DFT results

According to DFT (PBEsol), ordered Mg<sub>0.5</sub>Zn<sub>0.5</sub>Hf<sub>2</sub> (space group P4/mmm) has a C<sub>33</sub> of 93.25 GPa, a C<sub>44</sub> of 81.04 GPa, a Poisson's ratio (Hill) of 0.271, a longitudinal acoustic velocity (polycrystalline average) of 3.728 km s⁻¹, an isotropic aggregate V<sub>S</sub> of 2.090 km s⁻¹ and a Debye temperature from elastic wave velocities of 253.0 K.
According to DFT (PBEsol), Rb2TiF5 (space group Immm) has a heat of formation of -3.11 eV/atom.
At the DFT (PBEsol) level, V4GaGe (space group P4/mmm) shows a C<sub>33</sub> of 308.8 GPa, a C<sub>44</sub> of 109.8 GPa, a Poisson's ratio (Hill) of 0.289, a longitudinal acoustic velocity (polycrystalline average) of 6.507 km s⁻¹, an isotropic aggregate V<sub>S</sub> of 3.547 km s⁻¹ and a Debye temperature from elastic wave velocities of 496.6 K.
At the OFR2 level, BiSnSr<sub>2</sub>O<sub>6</sub> (space group Fm-3m) shows an average DOS within approximately ±0.4 eV of the Fermi level of 0.103 states/eV per atom.
At the r2SCAN+D3(BJ) level, a 2D sheet of Hf<sub>3</sub>S<sub>4</sub>Se<sub>2</sub> (space group P31m) (2 layers) (remark: doubtful) shows an electron affinity of 5.01 eV.
According to TASK, cobalt distannide (space group I4/mcm) has an average DOS within approximately ±0.4 eV of the Fermi level of 0.491 states/eV per atom.
At the r2SCAN+rVV10 level, a titanium-on-manganese substitution (TiMn) in manganese aluminum (space group Pm-3m) (1 in 16) (remark: doubtful) shows a total magnetization of the cell of 50.11 μB.
According to hybrid DFT (HSE06), a neutral interstitial hydrogen atom (H<sub>i</sub>) in Ni<sub>2</sub>CoMo (space group I4/mmm) (36-atom cell, from the pure elements) (remark: doubtful: it includes the strain energy of another functional's geometry) has a formation energy of -0.16 eV.
According to rVV10, L10 MnPt (remark: doubtful: the run may have ended in a false, metastable or unconverged electronic or spin state) has an average DOS within approximately ±0.4 eV of the Fermi level of 0.690 states/eV per atom and a maximum atom-resolved spin moment of 3.346 μB. Experimentally, it has an ordered moment of 4.3 μB (for Mn, at room temperature).
According to GAM, the BiCa<sub>4</sub>Te<sub>2</sub>Br(100) surface (space group I4/mmm) (15.7 Å film) has a calculated energy band gap of 1.13 eV.
According to BLYP+D3, the Al<sub>2</sub>BaTe<sub>4</sub>(100) surface (space group P4/nbm) (8.4 Å film) has a calculated energy band gap of 2.39 eV.
According to DFT (PBEsol), a gold-on-iridium substitution (Au<sub>Ir</sub>) in NiIrV<sub>6</sub> (space group Pm-3) (1 in 4) has a ΔE<sub>sub</sub> of 1.78 eV.
At the vdW-DF level, potassium tantalate (space group C2/c) (remark: doubtful: it includes the strain energy of another functional's geometry) shows a heat of formation of -2.81 eV/atom. Measurements on KTaO3 (perovskite, Pm-3m) find a formation enthalpy of -1408 kJ/mol (powder, calorimetry).
At the SCAN+rVV10 level, a neutral rhodium vacancy (VRh) (site 2 of 2) in AlPtRh<sub>2</sub> (space group I-4m2) (32-atom cell, from the pure elements) shows a formation energy of 0.72 eV.
At the DFT (PBEsol) level, Ra<sub>2</sub>TeF<sub>2</sub> (space group I4/mmm) shows a heat of formation of -2.95 eV/atom.
According to MS1, the PdRh<sub>4</sub>Mg<sub>5</sub>(110) surface (space group P4/mmm) (8.8 Å film) has a calculated energy band gap of 0.00 eV.